| Compound | Space group | Method | Result | observed |
|---|---|---|---|---|
| SiAs | Cmc21 | r2SCAN+rVV10 | C11 148 GPa; C12 22.9 GPa; C13 10.4 GPa; C22 113 GPa; C23 14.9 GPa; C33 26.6 GPa | - |
| CuCoO3 | R-3 | r2SCAN+U | C11 394 GPa; C12 152 GPa; C13 155 GPa; C33 338 GPa; C44 136 GPa; C14 -7.7 GPa | - |
| Sr2YNi2AlO7 | Ima2 | r2SCAN+U | C11 205 GPa; C12 66.8 GPa; C13 58.7 GPa; C22 231 GPa; C23 64.1 GPa; C33 261 GPa | - |
| C7H6BFO2 | P-1, No. 2 | r2SCAN+rVV10 | C45 -1.1 GPa; C46 -0.7 GPa; C56 -0.8 GPa | - |
| BaCa2V2O8 | R-3, No. 148 | r²SCAN | C11 139 GPa; C12 71.9 GPa; C13 57.1 GPa; C33 147 GPa; C44 52.8 GPa; C14 -15.3 GPa | - |
| rutile zinc fluoride | P42/mnm, No. 136 | r²SCAN | C11 133 GPa; C12 105 GPa; C13 97.7 GPa; C33 206 GPa; C44 37.9 GPa; C66 85.9 GPa | C11 = 125.5 GPa, C12 = 91.8 GPa, C13 = 83 GPa, C33 = 192.2 GPa, C44 = 39.5 GPa, C66 = 80.7 GPa |
| Ca2Mg3Au2Al | Cm | r²SCAN | C44 48.3 GPa; C55 19.8 GPa; C66 29.9 GPa; C15 -2.7 GPa; C25 1.7 GPa; C35 -2.3 GPa | - |
| Ca2TaVO6 | P-1, No. 2 | r2SCAN+U | C11 289 GPa; C12 120 GPa; C13 122 GPa; C22 297 GPa; C23 119 GPa; C33 317 GPa | - |
| barium hexafluorophosphate | P1, No. 1 | r2SCAN+rVV10 | C45 -0.3 GPa; C46 -1.0 GPa; C56 0.9 GPa | - |
| Sr2CaTaO6 | P21/c, No. 14 | r²SCAN | C46 -5.8 GPa | - |
| Sr2Rh3IrGa4 | P-4m2 | r²SCAN | C11 163 GPa; C12 67.3 GPa; C13 90.9 GPa; C33 144 GPa; C44 37.8 GPa; C66 35.4 GPa | - |
| ZrRhCuIn | F-43m, No. 216 | r²SCAN | C11 189 GPa; C12 136 GPa; C44 64.0 GPa | - |
| BaZn2Ga | Amm2, No. 38 | r²SCAN | C11 87.9 GPa; C12 32.3 GPa; C13 23.6 GPa; C22 91.2 GPa; C23 21.7 GPa; C33 70.4 GPa | - |
| Y2ZnAl2 | C2/m | r²SCAN | C46 0.4 GPa | - |
| Ag4TeO5 | C2/c, No. 15 | r²SCAN | C11 101 GPa; C12 68.1 GPa; C13 48.4 GPa; C22 94.3 GPa; C23 52.5 GPa; C33 77.0 GPa | - |
| Sr8SbAs5 | I-4 | r2SCAN+rVV10 | C16 -4.8 GPa | - |
| MgPdAgIn | F-43m | r²SCAN | C11 119 GPa; C12 93.1 GPa; C44 60.5 GPa | - |
| MnP-type molybdenum monoarsenide | Pnma, No. 62 | r²SCAN | C11 254 GPa; C12 117 GPa; C13 161 GPa; C22 247 GPa; C23 125 GPa; C33 330 GPa | - |
| LaY2 | P-3m1 | r²SCAN | C11 69.0 GPa; C12 18.3 GPa; C13 11.7 GPa; C33 76.7 GPa; C44 19.2 GPa; C14 -11.6 GPa | - |
| Ti2IrTe6 | C2/m, No. 12 | r2SCAN+rVV10 | C11 38.3 GPa; C12 16.0 GPa; C13 27.4 GPa; C22 97.0 GPa; C23 15.2 GPa; C33 52.7 GPa | - |
| La8ScIn2 | Immm | r²SCAN | C44 12.2 GPa; C55 16.6 GPa; C66 23.4 GPa | - |
| ScRhAl5 | P4/mmm | r²SCAN | C11 220 GPa; C12 38.4 GPa; C13 66.2 GPa; C33 208 GPa; C44 78.3 GPa; C66 54.0 GPa | - |
| C18H20Cd2N10O12 | P-1 | r2SCAN+rVV10 | C11 56.1 GPa; C12 30.1 GPa; C13 28.4 GPa; C22 55.1 GPa; C23 22.1 GPa; C33 37.6 GPa | - |
| SiBr3 | C2/m | r2SCAN+rVV10 | C46 -0.1 GPa | - |